DFT results

r²SCAN predicts that the (110) facet of HfAu2Zn [Fm-3m] (slab thickness = 4.6 Å) has an E_vac − EF of 4.4 eV.

PBEsol predicts that the (11-20) facet of TiIrGe [P-6m2] (slab thickness = 10.6 Å) has a surface energy σ of 2.2 J/m².

PET-OMAD-S (machine-learned potential) predicts that a neutral silicon-on-molybdenum antisite defect (Si(Mo)) (site 1 of 3) in MoSiC2 [P1] (vs. pure elements, 24 atoms/cell) has a formation enthalpy of 0.1 eV.

rev-vdW-DF2 predicts that the (11-20) surface of TaNb2C2 [R-3m] (7.8 Å film) has a calculated band-gap energy of 0.0 eV.

WC predicts that a neutral chromium-site vacancy (V(Cr)) in HCrO2 [Cc] (vs. pure elements, 32 atoms/cell) (remark: doubtful: it includes the strain energy of another functional's geometry) has a formation enthalpy of 4.8 eV.

PBEsol predicts that the (11-20) facet of NbAu2Ag [R3m] (slab thickness = 5.8 Å) has an E_vac − EF of 4.6 eV.

r²SCAN predicts that substitutional fluorine on the oxygen site (F(O)) (site 3 of 4) in ordered Mg0.5Zn0.5O [Cmmm] (1 in every 12 substituted) has a substitution energy E_sub of 1.4 eV.

WC gives the (110) facet of MgScHfFe [P4mm] (slab thickness = 10.8 Å) (remark: doubtful: it includes the strain energy of another functional's geometry) a surface energy σ of 1.5 J/m².

HSE06 predicts that substitutional ruthenium on the iron site (Ru(Fe)) (site 1 of 2) in Sr2LaFe3O9 [P-3m1] (1 in every 9 substituted) has a net spin magnetisation per cell of 39 μ_B and a maximum spin magnetic moment on a single atom of 3.888 μ_B.

LDA predicts that a nanosheet of Ga2Te5 [C2/m] (1-layer-thick film) has a calculated min. direct gap of 0.868 eV. In the lab, Ga2Te5 (I4/m) shows a smallest direct gap of 1.36 eV (film, optical absorption corrected for scattering).

r²SCAN+rVV10 predicts that the (100) facet of HfRuPdGa [I-4m2] (slab thickness = 8.4 Å) has an E_vac − EF of 4.3 eV.

r²SCAN+rVV10 predicts that substitutional silicon on the tin site (Si(Sn)) in SnPSe3 [P21/c] (1 in every 8 substituted) has a substitution energy E_sub of 1.4 eV.

r²SCAN gives substitutional lead on the platinum site (Pb(Pt)) in FeCoPtNi5 [P4/mmm] (1 in every 4 substituted) a near-Fermi-level density of states (DOS, window half-width ≈ 0.4 eV) of 0.787 states/eV per atom, a DOS spin polarization near EF of -62.26 %, a net spin magnetisation per cell of 34.47 μ_B and a maximum spin magnetic moment on a single atom of 3.167 μ_B.

optPBE-vdW gives the (11-20) facet of TaVB4 [P6/mmm] (slab thickness = 4.6 Å) (remark: doubtful: it includes the strain energy of another functional's geometry) a surface energy σ of 2.9 J/m².

PBEsol predicts that ZrSnS4 [Imma] has a reciprocal of the direction-averaged inverse hole effective mass of 0.633 m_0.

r²SCAN predicts that substitutional sulfur on the iodine site (S(I)) in SrFeO6I [P312] (1 in every 6 substituted) (remark: not the ground state) has a net spin magnetisation per cell of 29 μ_B and a maximum spin magnetic moment on a single atom of 4.045 μ_B.